First-principles data

| Compound | Symmetry | System | Method | Remark | Result | measured |
|---|---|---|---|---|---|---|
| AlNiTlF6 | P312 | - | PBEsol+SOC | - | highest spin moment of any atom 1.667 μ_B; largest magnitude of the atomic orbital moment μ_L 0.172 μ_B | - |
| La4PdAg3 | Pmm2 | - | r²SCAN | - | heat of formation -0.40 eV per atom | - |
| Ni5Mo | P-62m | - | HSE | - | DOS within ~0.2 eV of E_F 0.507 states/eV per atom | - |
| Ru3Co2Sc6 | Immm | - | SOGGA | - | heat of formation -0.33 eV per atom | - |
| Mo6Ta | Fmmm | - | HSE | - | DOS within ~0.2 eV of E_F 0.413 states/eV per atom | - |
| CdRb2GeSe4 | I-4 | - | HSE | - | a-axis lattice constant 7.705 Å; cell parameter along the c axis 8.898 Å; mass density 4.224 g/cm^3; average nearest-neighbor distance 2.688 Å; minimum first-shell distance around Cd 2.664 Å; maximum distance from Cd to its first-shell neighbors 2.664 Å | - |
| Hf2RhNi3Al2 | P3m1 | - | GGA-PBEsol | - | heat of formation -0.71 eV per atom | - |
| Ti2HfS6 | C2/m | fixed HfZr2S6 cell | rev-vdW-DF2 | - | m_h* (harmonic average over directions) 0.726 m_0 | - |
| TaS2H | R3m | - | rMS-RPBEl | doubtful: it includes the strain energy of another functional's geometry | heat of formation -0.75 eV per atom | - |
| ordered Ge0.6Sn0.4S0.4Te0.6 | R3m | - | r²SCAN | doubtful: the gap is so narrow that the bands may be inverted | electron effective mass 0.24 m_0 | - |
| GaSe | I4/mmm | - | MS0 | - | average volume per atom 20.4 Å³ per atom | GaSe (P63/mmc): volume = 24.24 Å³/atom (diffraction) |
| ordered Tl2Cd0.5Hg0.5SiSe4 | P-42m | - | DFT-LDA | - | calculated min. direct gap 0.712 eV | - |
| PtIrRaSe6 | P312 | - | SCAN | - | DOS within ~0.2 eV of E_F 0.764 states/eV per atom | - |
| VSn2Al3Ca3O14 | P321 | - | PBEsol+DMFT | - | largest persistent d-electron local moment in the paramagnet 0.000 μ_B; largest instantaneous d-electron local moment 1.429 μ_B | - |
| Ti2WZr2C5 | R-3m | R-3m chemical order, 0% hetero-pairs | r²SCAN+SOC | - | calculated band-gap energy 0.00 eV | - |
| Ga2Ca6O | Fm-3m | - | SevenNet-l3i5 (machine-learned potential) | without LO-TO splitting | highest-frequency Γ mode without LO–TO splitting 273 cm^-1 | - |
| X2-Sc2SiO5 | C2/c | (001) plane strained biaxially by +1.5% | GGA-PBEsol | - | average volume per atom 11.7 Å³ per atom | - |
| Sc5As4Se | I4/m | - | DFT-LDA | - | DOS within ~0.2 eV of E_F 0.228 states/eV per atom | - |
| PbTi3O | Pm-3m | - | r²SCAN+SOC | - | DOS within ~0.2 eV of E_F 0.665 states/eV per atom; highest spin moment of any atom 1.031 μ_B; largest magnitude of the atomic orbital moment μ_L 0.007 μ_B | - |
| MgSiCl6 | R-3 | - | HSE | - | average volume per atom 21.4 Å³ per atom | - |
| La3ZrIr2Rh2 | P4mm | - | PET-OMAD-S (machine-learned potential) | - | Voigt–Reuss–Hill shear modulus 7.21 GPa; E_Hill 21.18 GPa; elastic stiffness coefficient c11 111.3 GPa; elastic stiffness coefficient c12 110.3 GPa; elastic stiffness coefficient c13 99.50 GPa; elastic stiffness coefficient c33 177.7 GPa | - |
| Hg2Mn2STe3 | Pmmm | - | DFT-LDA | doubtful: it includes the strain energy of another functional's geometry | heat of formation 0.12 eV per atom | - |
| ordered Hg0.5Mg0.5Se | Pmmn | - | HSE | - | DOS within ~0.2 eV of E_F 0.052 states/eV per atom | - |
| BiTe | Fm-3m | (001) plane strained biaxially by +1.5% | WC | - | DOS within ~0.2 eV of E_F 0.785 states/eV per atom; mean Fermi speed 11.64 10⁵ m/s; strain energy 5.987 meV atom⁻¹; direction-averaged in-plane stress σ_ip (positive for tension) 1.945 GPa | - |
| ordered PtSn0.5Si0.5 | P2_1/m | fixed Pt2GaSi cell | GGA-PBEsol | - | average nearest-neighbor distance 2.435 Å; mean distance between the tin site and the 8 closest atoms 2.711 Å | - |
| Ag3PO4 | P-43n | ε = +1.6% along [001], all other strain components zero | sX-LDA | - | calculated band-gap energy 1.83 eV | - |
| CuP2MoSe6 | C2/c | - | rev-vdW-DF2 | - | total magnetic moment per atom 0.29 Bohr magnetons per atom | - |
| ordered TiS1.5Se0.5 | C2/m | - | GFN1-xTB (tight binding) | - | DOS within ~0.4 eV of E_F 1.531 states/eV per atom | - |
| Al2Cu4Y3 | C2/m | - | PET-OMat-S (machine-learned potential) | - | incompressibility 78 GPa | - |
| PbHf3In4Te4 | Pm | - | r²SCAN+D3(BJ) | - | average volume per atom 28.8 Å³ per atom | - |
| 3R-MoSe2 | R3m | under uniaxial strain of +1% in the [0001] direction | DFT-LDA | - | calculated band-gap energy 0.93 eV | MoSe2 (R3m): optical gap = 1.54 eV (nanostructure, 1 layer, photoluminescence) |
| Zn2SnPbS4 | R3m | - | HSE | - | calculated band-gap energy 0.00 eV | - |